Computed values

When K2PdP2 in Cmcm is calculated with r2SCAN+rVV10, the formation energy from the elements is -0.43 eV per atom. When K₂Fe₄O₇ in #162 is calculated with r2SCAN, the formation energy from the elements is -1.76 eV per atom. We ran HSE06 on Cs₂Te₅ in #63 and found that its formation energy from the elements is -0.63 eV per atom. We ran PBE on GdNiSn in #62 and found that its formation energy from the elements is -0.66 eV per atom. We ran r2SCAN+rVV10 on BaSb in #71 and found that its formation energy from the elements is -1.14 eV per atom. When NaSnAs in #186 is calculated with r2SCAN+rVV10, the formation energy from the elements is -0.41 eV per atom. We ran r2SCAN+D4 on P₈S₁₉ in #146 and found that its formation energy from the elements is -0.04 eV per atom. We ran r2SCAN+rVV10 on dipotassium hexafluoronickelate in #225 and found that its formation energy from the elements is -2.53 eV per atom. Measurements on it find a formation enthalpy of -1963 kJ/mol (at 298 K, by solution calorimetry). When yttrium disulfide in #14 is calculated with HSE06, the formation energy from the elements is -1.92 eV per atom. When NiPt₆Be in #225 is calculated with r2SCAN, the formation energy from the elements is -0.18 eV per atom. When CoAlVO₅ in #15 is calculated with r2SCAN+U, the formation energy from the elements is -2.39 eV per atom. When ferrous aluminate spinel is calculated with PBE, the formation energy from the elements is -2.37 eV per atom. Experiment gives it a formation enthalpy of -1995 kJ/mol (298 K, Barin's thermochemical tables). When MnFe₂B₂ in #127 is calculated with PBE, the formation energy from the elements is -0.28 eV per atom. We ran r2SCANh on KNaO in #70 and found that its formation energy from the elements is -1.19 eV per atom. When Li₂AlVO₄ in #74 is calculated with r2SCAN+U, the formation energy from the elements is -2.73 eV per atom. When MoP₆ in #10 is calculated with PBE, the formation energy from the elements is -0.05 eV per atom. When Sc₂Mg₃Ni₄Al₇ in #8 is calculated with r2SCAN, the formation energy from the elements is -0.48 eV per atom. When CaMgP₂Se₆ in #7 is calculated with r2SCAN+rVV10, the formation energy from the elements is -0.85 eV per atom. We ran r2SCAN+U on NiNbO₃F in #9 and found that its formation energy from the elements is -2.54 eV per atom. When Sn₃Br₂Cl₄ in #38 is calculated with optB86b-vdW, the formation energy from the elements is -1.06 eV per atom. We ran r2SCAN on BaSrPtH6 in C2221 and found that its formation energy from the elements is -0.66 eV per atom. We ran r2SCAN+U+rVV10 on MnGaF₅ in #15 and found that its formation energy from the elements is -2.92 eV per atom. We ran r2SCAN on TbAgS2 in P-421m and found that its formation energy from the elements is -1.57 eV per atom. We ran r2SCAN+U on LiCa₄MnOs₂O₁₂ in #14 and found that its formation energy from the elements is -2.36 eV per atom.